Computed values

bcc Fe (110) surface (Im-3m, cubic), film 4.0 angstroms in thickness by PBEsol -> total magnetic moment per atom 2.63 μ_B/atom
MoSeTe (P6_3mc, hexagonal), freestanding sheet, 1 layer thick by rSCAN (remark: doubtful) -> E_vac − E_CBM 3.55 eV
ZnMgSSe (P3m1, trigonal) by HSEsol -> theoretical energy band gap 3.02 eV
RhAg3 (Pm-3m, cubic) by PBEsol -> V/N 15.9 Å³ per atom
FeSi-type AlPt by PW91 (remark: doubtful: it includes the strain energy of another functional's geometry) -> heat of formation -1.06 eV/atom; vs expt.: formation enthalpy = -47.95 kcal/mol (298 K)
3C-SiC (F-43m) by non-SCC DFTB+LJ (tight binding) -> V/N 11.4 Å³ per atom; vs expt.: volume = 10.35 Å³/atom (diffraction)
hexagonal MoP by rev-vdW-DF2 (remark: doubtful: it includes the strain energy of another functional's geometry) -> heat of formation -0.68 eV/atom
Ga2SeS (C2/m), sheet, 1 layer by rev-vdW-DF2 (remark: doubtful) -> harmonic mean of the directional hole effective masses 2.996 m_e
Janus SnSSe (P3m1), sheet, 3 layers by LDA -> effective mass of electrons 0.34 m_e
GeSiC2 (R3m), (11-20) surface, 7.9 Å film, hydrogen-capped by BLYP+D3 -> E_vac − E_CBM 2.11 eV
SnGe2Si3N8 (Pm, monoclinic), Ge-site Bi (site 1 of 2), 1/4 substitution by HSEsol (remark: doubtful) -> total magnetization of the cell 0.500 μB, maximum atom-resolved spin moment 0.129 μB
rock-salt CdO by SevenNet-0 (machine-learned potential) -> V/N 13.7 Å³ per atom; vs expt.: volume = 12.95 Å³/atom (diffraction)
NiAs-type MgTe (10-10) surface (P6_3/mmc, hexagonal), film 7.2 angstroms in thickness by PBEsol -> ionization potential (IP) 5.64 eV
In2BAs3 (P3m1), (11-20) surface, 4.0 Å film by PBEsol -> ionization potential (IP) 5.29 eV
AlGa2SbAs2 (Imm2, orthorhombic) by PBEsol -> theoretical energy band gap 0.42 eV
TaLaO4 (010) surface (P2/c, monoclinic), film 5.7 angstroms in thickness by vdW-DF-C09 -> E_vac − E_CBM 2.49 eV
2H-AlN (11-20) surface, film 6.3 angstroms in thickness by HSE03 -> E_vac − E_CBM 2.77 eV; vs expt.: AlN (wurtzite, P63mc): electron affinity = 1.9 eV (298 K)
Hf2S3Se (Cm, monoclinic) by rVV10 -> V/N 23.5 Å³ per atom
Ge2Si4C (Cm, monoclinic), Si-site Co (site 1 of 8), 1/16 substitution by LDA -> density of states within about 0.4 eV of the Fermi energy 0.156 states/eV per atom
rutile SnO2 (101) surface (P4_2/mnm, tetragonal), film 10.8 angstroms in thickness by PBE -> mean nearest-neighbor separation 2.050 Å, slab thickness between the outermost nuclei 9.790 Å, smallest interatomic separation 1.996 Å
InGaAl3As5 (Imm2), (100) surface, 4.1 Å film by PBEsol+D3(BJ) -> ionization potential (IP) 5.18 eV
WMoS2Te2 (P-6m2), neutral Te vacancy, 24-atom cell by PBE+D3(BJ) -> average nearest-neighbor outward relaxation at the defect site -0.092 Å, maximum atomic displacement in the host lattice 0.128 Å
MoTaSe4 (Cm, monoclinic), freestanding sheet, 2-layer-thick film by PBEsol -> workfunction 5.50 eV
WZ AlAs by LDA -> heat of formation -0.47 eV/atom; vs expt.: AlAs (F-43m): formation enthalpy = -116.3 kJ/mol (298.15 K)